DFT results

Crystal; Space group; Case; Theory; Result; experiment
KTiPSe5; C2/m; -; r2SCAN+rVV10; K_0 19 GPa; -
orthorhombic O6PbTi2; Pbcn, #60; temperature: 300; r2SCAN; "r2SCAN-BTE phonon thermal conductivity at 300 K, maximised over all directions 4.49 W/mK; lattice contribution to the thermal conductivity at 300 K (directional average, single isotope per element, r2SCAN + BTE) 4.01 W/mK; four-phonon contribution to the total scattering rate of heat-carrying phonons at 300 K (BTE, r2SCAN) 5.2 %; mean free path above which phonons carry half of the heat at 300 K (Boltzmann transport, r²SCAN) 37.3 nm; BTE-calculated LTC along the a axis at 300 K using r2SCAN 4.31 W/mK; lattice thermal cond. κ_latt ∥ b (T = 300 K, r2SCAN, Boltzmann eq.) 3.06 W/mK"; -
rhombohedral InS6Sc3; R3, #146; -; r2SCAN+rVV10; ΔE_f -1.82 eV atom⁻¹; -
tetragonal Al4BeCl2Na8O24Si7; P-4, #81; -; r2SCAN; K_0 26 GPa; -
ZnGaAsS; R3m; -; r2SCAN; ion-clamped dielectric constant (r²SCAN) 7.95; -
triclinic Hg8Pb3; P-1, #2; -; r2SCAN; K_0 31 GPa; -
rhombohedral Ag3K3P2; R-3m, #166; -; PBEsol, with the gap widened to HSE06's; "ion-clamped dielectric constant (E_g increased to the HSE06 value) 7.1; static permittivity ε_s (HSE06-corrected band gap) 13.1"; -
rhombohedral SSe4Zn5; R3m, #160; -; HSE06; theoretical E_g^dir 2.51 eV; ZnS0.2Se0.8 (P63mc): band gap 2.84 eV (nanostructure, UV-vis absorption edge)
orthorhombic BaCl4Zn; Pnna, #52; -; HSE06+D3; theoretical bandgap 6.27 eV; -
tetragonal La2OY2; P4/mmm, #123; -; r2SCAN; theoretical bandgap 0.00 eV; -
Mg2MnGa6; R-3m; -; r2SCAN; "mass density 5.40 g/cm3; energy above the convex hull of competing phases 75 meV/atom; atomisation energy per atom 2.72 eV atom⁻¹; Fermi-level density of states 0.26 per eV per atom"; -
DyCu6O8Cl; Fm-3m; -; r2SCAN; mean atomic volume 12.1 A^3/atom; -